First-principles data

When MgAg2SiSSe3 (space group No. 8) is calculated with PBEsol0, the calculated band gap is 2.47 eV. When MnTiVO4 (space group No. 8) (+0.8% (010) biaxial strain) is calculated with DFT (r2SCAN), the DOS spin polarization near EF is -17.68 % and the largest local spin magnetic moment μ_spin is 4.368 Bohr magnetons. When CuBS2 (space group No. 4) (uniaxial [001] strain of +1.5%, laterally clamped) is calculated with DFT (PBEsol), the electron effective mass m* is 0.77 m_e. We ran DFT (r2SCAN) on CdPd5Zn2 (space group No. 139) and found that its DOS within ~0.4 eV of EF is 0.334 states/eV per atom. When C28H18N2O2 (space group P21/c) (at 1.5 GPa) is calculated with rVV10, the mean atomic volume is 8.6 A^3/atom. Measurements on C28H18N2O2 (P21/c) at ambient pressure find a volume of 9.75 Å³/atom (296 K, diffraction). We ran HSEsol on Pt2Cu3 (space group No. 139) and found that its DOS within ~0.2 eV of EF is 0.289 states/eV per atom, its Voigt–Reuss–Hill shear modulus is 52.41 GPa, its E_Hill is 144.4 GPa, its elastic constant C11 is 302.7 GPa, its elastic constant C12 is 143.8 GPa and its elastic constant C13 is 192.6 GPa. We ran hybrid DFT (HSE06) on Ga2B2N3P (space group No. 160) and found that its calculated min. direct gap is 1.826 eV. We ran DFT (PBEsol) on CaPt2ZnSi (space group P4/nmm) and found that its E_form is -0.88 eV atom⁻¹. We ran DFT (PBEsol) on Lu2SSe2 (space group No. 71) (uniaxial strain ∥ [001]: +2%) and found that its electron effective mass m* is 0.34 m_e. When YIr2GeP (space group No. 107) is calculated with hybrid DFT (HSE06), the DOS within ~0.2 eV of EF is 0.259 states/eV per atom. When RhAu8 (space group No. 139) (uniaxial strain ∥ [001]: -1.5%) is calculated with DFT (r2SCAN), the DOS within ~0.2 eV of EF is 0.504 states/eV per atom, the E_strained − E_unstrained is 0.351 meV atom⁻¹ and the tension-positive uniaxial stress is -0.313 GPa. We ran SG4 on CuHg2AlSe4 (space group No. 8) (uniaxial strain ∥ [001]: +2%) and found that its mean atomic volume is 24.9 A^3/atom. We ran SevenNet-l3i5 (machine-learned potential) on Al5GaP5As (space group No. 25) and found that its E_form is -0.58 eV atom⁻¹. We ran PET-OMat-S (machine-learned potential) on Y2SnTe4 (space group Cm) and found that its Voigt–Reuss–Hill shear modulus is 15.79 GPa, its E_Hill is 40.16 GPa, its Hill-averaged Poisson ratio is 0.272, its speed of sound (longitudinal, polycrystalline) is 3.056 km/s, its polycrystalline transverse sound velocity is 1.711 km/s and its Debye temperature from elastic wave velocities is 172.6 K. When Be4CdSnS6 (space group No. 10) is calculated with DFT (r2SCAN) (remark: doubtful: it includes the strain energy of another functional's geometry), the E_form is -0.50 eV atom⁻¹. We ran MACE-MPA-0 (machine-learned potential) on YHfPt2 (space group No. 123) and found that its elastic constant C44 is 16.08 GPa, its Hill-averaged Poisson ratio is 0.392, its speed of sound (longitudinal, polycrystalline) is 3.408 km/s, its polycrystalline transverse sound velocity is 1.436 km/s and its Debye temperature from elastic wave velocities is 177.6 K. When HfMn2Ga5 (space group No. 139) (ferromagnetic configuration) is calculated with DFT (r2SCAN), the mean atomic volume is 15.3 A^3/atom. We ran rVV10 on C5H8Te3 (space group No. 15) and found that its mean atomic volume is 15.0 A^3/atom. We ran hybrid DFT (HSE06) on cesium uranate (space group No. 65) (uniaxial strain ∥ [100]: +2%) and found that its calculated min. direct gap is 4.020 eV, its E_strained − E_unstrained is 0.596 meV atom⁻¹ and its tension-positive uniaxial stress is 0.345 GPa. When ZrTi2Si3 (space group I4/mmm) (on the lattice of ZrPd2Si3) is calculated with DFT (r2SCAN), the DOS within ~0.4 eV of EF is 0.645 states/eV per atom. We ran GFN1-xTB (tight binding) on InGa4AlN6 (space group P3) and found that its bulk modulus B0 is 95 GPa. We ran HSE06+D3 on InAlS2Se (space group No. 36) and found that its calculated band gap is 2.67 eV. We ran DFT (PBEsol) on SrCu2GeTe4 (space group No. 121) (remark: without LO-TO splitting) and found that its ω_max(Γ) is 228 cm-1. When cubic potassium hexachlorostannate (space group No. 225) is calculated with PET-OMat-S (machine-learned potential), the bulk modulus B0 is 11 GPa. In experiments on it, the bulk modulus is 14.3 GPa. When sulvanite-type copper vanadium selenide (Cmm2 starting geometry) is calculated with DFT (r2SCAN), the E_form is -0.58 eV atom⁻¹. We ran DFT (PBEsol) on Cs2HfO3 (space group No. 63) and found that its mean atomic volume is 20.9 A^3/atom. When ErIrSi3 (space group I4mm) (+1.6% uniaxial strain along [001]) is calculated with DFT (PBEsol), the mean atomic volume is 16.8 A^3/atom. When MnFe3Pd3Ni (space group No. 25) is calculated with MS-PBEl, the DOS within ~0.2 eV of EF is 0.593 states/eV per atom, the DOS spin polarization near EF is -49.96 % and the largest local spin magnetic moment μ_spin is 3.850 Bohr magnetons. When ZrNb4 (space group No. 12) is calculated with DFT (r2SCAN), the bulk modulus B0 is 149 GPa. When Rh5TlAl4 (space group No. 123) ([100], [001] shear strain component = +1.2%) is calculated with DFT (PBEsol), the DOS within ~0.2 eV of EF is 0.269 states/eV per atom, the E_strained − E_unstrained is 0.368 meV atom⁻¹ and the shearing stress (τ) is 0.690 GPa. When Rb2KAs (space group P63/mmc) is calculated with MACE-MPA-0 (machine-learned potential), the Voigt–Reuss–Hill shear modulus is 6.89 GPa, the E_Hill is 17.76 GPa, the elastic constant C11 is 26.50 GPa, the elastic constant C12 is 13.09 GPa, the elastic constant C13 is 6.65 GPa and the elastic constant C33 is 22.52 GPa. We ran PET-MAD-S 1.6 (machine-learned potential) on LaInS2 (space group No. 166) and found that its bulk modulus B0 is 46 GPa.